DFT results

## AlGaO3 (Cm), Cd_Ga (4-fold site), 1/6 substitution
DFT (PBEsol) results
lattice parameter a: 12.27 Å
b lattice parameter: 3.002 Å
c-axis lattice parameter: 5.762 Å
average distance from the dopant site to its 4 nearest neighbors: 2.066 Å
change in average atomic volume: 3.241 %

## cubic SrTiO3 (Pm-3m), Ag substituting for Sr, 1 in 8
DFT (PBEsol) results
lattice parameter a: 3.892 Å
average distance from the dopant site to its 12 nearest neighbors: 2.798 Å
change in average atomic volume: -0.330 %

## rhombohedral bismuth iron oxide (R3c), Ni_Fe, 1/6 substitution
DFT (PBEsol) results
lattice parameter a: 5.525 Å
c-axis lattice parameter: 13.52 Å
average distance from the dopant site to its 6 nearest neighbors: 2.021 Å
change in average atomic volume: -1.524 %

## Ge2SiN4 (Imma)
DFT (PBEsol) results
lattice parameter a: 5.687 Å
b lattice parameter: 5.715 Å
c-axis lattice parameter: 8.069 Å

## Sn2Ti2S7Se (P3m1), Al_Sn (site 2 of 2), 1/6 substitution
PBE+D3(BJ) results
lattice parameter a: 3.516 Å
c-axis lattice parameter: 22.86 Å
average distance from the dopant site to its 6 nearest neighbors: 2.420 Å
change in average atomic volume: -2.655 %

## β-GaS (P63/mmc)
PBE+D3(BJ) results
lattice parameter a: 3.606 Å
c-axis lattice parameter: 15.46 Å
experiment: a = 3.587, c = 15.492 Å (quoted experimental value)

## VInO3 (R32), F_O (2-fold site), 4.17% F doping
DFT (PBE) results
lattice parameter a: 5.384 Å
c-axis lattice parameter: 14.08 Å
average distance from the dopant site to its 2 nearest neighbors: 2.136 Å
change in average atomic volume: 1.067 %

## beta-gallium sesquioxide (C2/m), N_O (site 3 of 3), 5.56% N doping
DFT (PBEsol) results
lattice parameter a: 12.31 Å
b lattice parameter: 3.055 Å
c-axis lattice parameter: 5.823 Å
average distance from the dopant site to its 3 nearest neighbors: 1.932 Å
change in average atomic volume: 0.742 %

## Sn2SSe3 (Pc), Sb_Sn (next to 2 S and 4 Se), 12.5% Sb doping
r2SCAN+D3(BJ) results
lattice parameter a: 6.150 Å
b lattice parameter: 7.581 Å
c-axis lattice parameter: 6.561 Å
average distance from the dopant site to its 6 nearest neighbors: 2.715 Å
change in average atomic volume: -0.042 %

## Bi4LaMg4Na (P2/m), Te_Bi (next to 2 La, 4 Mg and 1 Na), 6.25% Te doping
DFT (PBEsol) results
lattice parameter a: 7.626 Å
b lattice parameter: 4.784 Å
c-axis lattice parameter: 8.217 Å
average distance from the dopant site to its 7 nearest neighbors: 3.141 Å
change in average atomic volume: -0.295 %

## Ba2PCl (R-3m)
DFT (PBEsol) results
lattice parameter a: 4.601 Å
c-axis lattice parameter: 22.43 Å
experiment: a = 4.631, c = 22.71 Å (diffraction)

## SnGeN2 (Ima2)
DFT (PBEsol) results
lattice parameter a: 5.632 Å
b lattice parameter: 7.698 Å
c-axis lattice parameter: 5.098 Å
mass density: 6.591 g/cm³
avg. NN distance rNN: 1.961 Å
shortest nearest-neighbor distance: 1.843 Å

## A15 niobium-three-tin (Pm-3n)
DFT (PBE) results
lattice parameter a: 5.310 Å
mass density: 8.813 g/cm³
avg. NN distance rNN: 2.734 Å
average bond length from Sn to its 12 closest atoms: 2.969 Å
experiment: a = 5.29 Å, density 8.95 g/cm³ (Cr3Si type)

## NiO (nickelous oxide) (R-3m), Ga_Ni, 1/14 substitution
DFT (PBE) results
lattice parameter a: 2.980 Å
c-axis lattice parameter: 7.262 Å
average distance from the dopant site to its 6 nearest neighbors: 2.034 Å
change in average atomic volume: 1.243 %

## CuPt-ordered In2PAs (R3m)
DFT (PBE) results
lattice parameter a: 4.284 Å
c-axis lattice parameter: 21.00 Å
mass density: 5.007 g/cm³
avg. NN distance rNN: 2.602 Å
shortest nearest-neighbor distance: 2.579 Å

## Ni2HfSi2 (I4/mmm)
DFT (PBEsol) results
lattice parameter a: 3.719 Å
c-axis lattice parameter: 9.619 Å
mass density: 8.790 g/cm³
avg. NN distance rNN: 2.369 Å
shortest nearest-neighbor distance: 2.245 Å

## Na6ZnSn2 (C2/m)
DFT (PBE) results
lattice parameter a: 10.14 Å
b lattice parameter: 5.499 Å
c-axis lattice parameter: 9.394 Å
mass density: 2.823 g/cm³
avg. NN distance rNN: 3.007 Å
∠(a, c) of the conventional cell: 98.36 degrees
experiment: a = 10.077, b = 5.473, c = 9.316 Å (single crystal, 293 K, single-crystal X-ray diffraction, on the paper's own axes)

## HfSSe (P3m1), Bi_S, biaxial ε∥ = +1.5% on (0001), doping level 1/9
PBE+D3(BJ) results
lattice parameter a: 3.715 Å
c-axis lattice parameter: 5.966 Å
average distance from the dopant site to its 3 nearest neighbors: 2.960 Å
change in average atomic volume: 1.098 %

## SnSSe (Cm), Br_Se (site 4 of 4), 1/8 substitution
PBE+D3(BJ) results
lattice parameter a: 24.67 Å
b lattice parameter: 3.758 Å
c-axis lattice parameter: 6.526 Å
average distance from the dopant site to its 3 nearest neighbors: 2.883 Å
change in average atomic volume: 1.726 %

## Ti3HfN2 (Amm2), C_N (next to 1 Hf and 5 Ti), 1/8 substitution
r2SCAN meta-GGA results
lattice parameter a: 3.101 Å
b lattice parameter: 7.017 Å
c-axis lattice parameter: 7.266 Å
average distance from the dopant site to its 6 nearest neighbors: 2.134 Å
change in average atomic volume: 0.739 %

## Cu3Ni (C2/m)
DFT (PBEsol) results
lattice parameter a: 8.289 Å
b lattice parameter: 2.504 Å
c-axis lattice parameter: 4.326 Å
mass density: 9.372 g/cm³
avg. NN distance rNN: 2.487 Å
∠(a, c) of the conventional cell: 100.2 degrees

## BaSrRu2O6 (Amm2), N substituting for O (site 2 of 4), 1 in 18
DFT (PBE) results
lattice parameter a: 7.540 Å
b lattice parameter: 3.282 Å
c-axis lattice parameter: 10.48 Å
average distance from the dopant site to its 2 nearest neighbors: 1.780 Å
change in average atomic volume: 0.334 %

## MoHfSi (Pnma)
DFT (PBEsol) results
lattice parameter a: 6.902 Å
b lattice parameter: 3.455 Å
c-axis lattice parameter: 8.136 Å
mass density: 10.36 g/cm³
avg. NN distance rNN: 2.566 Å
shortest nearest-neighbor distance: 2.494 Å

## Sc5YN6 (P-3m1), Cd_Sc (site 3 of 3), 1/15 substitution
DFT (PBEsol) results
lattice parameter a: 3.223 Å
c-axis lattice parameter: 15.75 Å
average distance from the dopant site to its 6 nearest neighbors: 2.401 Å
change in average atomic volume: 1.048 %